Simulation summary

crystal & symmetry & case & functional & remark & result & measured \\
\hline
InGa3P3As & R3m & (11-20) surface, 7.9 Å film & r2SCAN+D4 & - & conduction band minimum below the vacuum level 3.97 eV & - \\
FeGa$_{5}$ & #140 & platinum incorporated on the iron sublattice (PtFe), 1 of 8 replaced & r2SCAN & - & substitution energy E$_{sub}$ -1.62 eV & - \\
In$_{3}$Ga$_{3}$PSb$_{5}$ & #25 & neutral gallium-on-antimony antisite (GaSb) (site 2 of 3), 24 atoms per supercell & r2SCAN & - & average outward displacement of the defect's nearest neighbors -0.167 angstrom; largest host-atom relaxation distance 0.208 angstrom & - \\
iron(III) arsenate (FeAsO$_{4}$) & #2 & - & vdW-DF2 & - & maximum atom-resolved spin moment 3.889 μ_B & FeAsO4 (P21/c): ordered moment = 4.01 μB (for Fe, 4.2 K, time-of-flight neutron powder diffraction) \\
tetragonal Sr-Zn-Rh-Sn compound SrZnRhSn2 & P4/nmm & - & r2SCAN & - & enthalpy of formation -0.56 eV atom⁻¹ & - \\
WMo2Se4Te2 & - & Bi substituting for Se (site 2 of 4) in a sheet, 1 in 12 & revTPSS & doubtful & ionization potential 5.31 eV & - \\
BeCdSi2As4 & I-4 & Al substituting for Cd, 1 in 4 & HSE06 & doubtful: it includes the strain energy of another functional's geometry & substitution energy E$_{sub}$ 0.34 eV & - \\
Ag4Cu & C2/c & (001) surface, 9.2 Å film & PBEsol & - & E$_{surf}$ 1.06 J m-2 & - \\
indium gallium zinc oxide (InGaZnO$_{4}$) & #160 & niobium incorporated on the indium sublattice (NbIn), 1 of 4 replaced & optPBE-vdW & doubtful: the moment doesn't fit the electron count, so bands are partly filled on this k-mesh & M$_{tot}$ per cell 1.111 μ_B; maximum atom-resolved spin moment 0.762 μ_B & - \\
Cs$_{2}$ReFBr$_{5}$(100) & #107 & 3.7 Å thick film & HISS & not the ground state & ionization potential 7.03 eV & - \\
orthorhombic lanthanum ytterbium oxide(100) & #62 & 9.0 Å thick film & HSE06 & - & workfunction 5.07 eV & - \\
Co$_{3}$PdNi & #160 & - & HSE06 & doubtful: the run may have ended in a false, metastable or unconverged electronic or spin state & magnetic moment 1.36 μ_B/atom & - \\
ordered Ta$_{0.25}$Nb$_{1.75}$N$_{3}$ & #6 & - & PBEsol & - & calculated energy gap 0.00 eV & - \\
ordered GeS$_{0.375}$Se$_{0.625}$ & #1 & neutral oxygen interstitial (O$_{\mathrm{i}}$), 32 atoms per supercell & B1WC & - & calculated maximum gap around the Fermi energy 1.828 eV; calculated ε(lowest unoccupied) − ε(highest occupied) 1.828 eV & - \\
HfAgZn$_{14}$ & #38 & neutral vacant zinc site (VZn) (next to 12 Zn), 32 atoms per supercell & PBEsol & - & D(E) averaged from about 0.4 eV below to about 0.4 eV above E$_{F}$ 0.323 states/eV per atom & - \\
SrMnRhGe$_{2}$ & - & film with its surfaces parallel to the (100) planes, roughly 8 Å in thickness, outermost Mn sites occupied by Fe & HSE06 & - & calculated energy gap 0.00 eV & - \\
KAgC$_{2}$ & #123 & - & MACE-MPA-0 (machine-learned potential) & - & elastic constant C$_{44}$ 8.12 GPa; Poisson's ratio (Hill) 0.280 & - \\
Ti2ZnGa & P4/mmm & - & HSE06 & - & D(E) averaged from about 0.4 eV below to about 0.4 eV above E$_{F}$ 0.602 states/eV per atom & - \\
Sc2In2GaN5 & R3m & C substituting for N (next to 6 Sc), 20% C & r2SCAN & - & lattice parameter a 3.208 angstrom; lattice constant c 39.76 angstrom; avg. dopant–NN distance (6 neighbors) 2.340 angstrom; relative change in mean atomic volume 2.419 % & - \\
LaCo2 & P6/mmm & - & HISS & doubtful: the cells may be in different spin or electronic states, so their differences needn't come from the stated change & magnetic moment 0.79 μ_B/atom & - \\
manganese aluminum (MnAl) & - & film with its surfaces parallel to the (100) planes, with a thickness of about 8 Å, orientation given in the ordered crystal's own axes & HSE06 & - & D(E) averaged from about 0.2 eV below to about 0.2 eV above E$_{F}$ 0.389 states/eV per atom; spin polarization around the Fermi energy -15.20 %; maximum atom-resolved spin moment 3.883 μ_B & - \\
PtSbAs(001) & #198 & 9.3 Å thick film & HSE06 & doubtful: it includes the strain energy of another functional's geometry & E$_{surf}$ 0.99 J m-2 & - \\
In$_{3}$Ga$_{5}$As$_{7}$Sb & #1 & lead incorporated on the gallium sublattice (PbGa) (site 2 of 5), 1 of 10 replaced & r2SCAN & doubtful & substitution energy E$_{sub}$ 1.35 eV & - \\
Sc$_{2}$Ir$_{5}$P$_{2}$ & #123 & neutral vacant iridium site (VIr) (12-fold site), 36-atom host supercell, chemical potentials taken from the elemental phases & N12 & doubtful: it includes the strain energy of another functional's geometry & ΔE$_{f}$ 2.55 eV & - \\
ordered Ag$_{3}$In$_{0.5}$Al$_{0.5}$(11$\bar{2}$0) & #148 & 7.6 Å thick film & LDA & doubtful: it includes the strain energy of another functional's geometry & E$_{surf}$ 1.11 J m-2 & - \\
Cs2ThCl6 & P-3m1 & neutral Cs vacancy, 27-atom cell, from the pure elements & PET-OMat-S (machine-learned potential) & - & ΔE$_{f}$ 4.41 eV & - \\
RhNiP(100) & #129 & 8.7 Å thick film & r2SCAN & - & calculated energy gap 0.00 eV & - \\
ordered ZnSe$_{0.125}$Te$_{0.875}$ & #8 & neutral vacant tellurium site (VTe) (site 4 of 5), 32-atom host supercell, chemical potentials taken from the elemental phases & r2SCAN & - & ΔE$_{f}$ 3.30 eV & - \\
Mg$_{2}$Si$_{3}$O$_{8}$(110) & #12 & 14.2 Å thick film & r2SCAN-L & doubtful: it includes the strain energy of another functional's geometry & E$_{surf}$ 1.35 J m-2 & - \\
MgInAlSe$_{4}$ & #82 & germanium incorporated on the aluminum sublattice (GeAl), 1 of 8 replaced & LDA & doubtful: it includes the strain energy of another functional's geometry & substitution energy E$_{sub}$ 2.45 eV & - \\
molybdenum mononitride (MoN) & #156 & germanium incorporated on the molybdenum sublattice (GeMo), 1 of 18 replaced & HSE06 & - & D(E) averaged from about 0.4 eV below to about 0.4 eV above E$_{F}$ 0.399 states/eV per atom & - \\
Zn2TaN3 & Cmc21 & (100) surface, 4.9 Å film & r2SCAN & - & E$_{surf}$ 1.18 J m-2 & - \\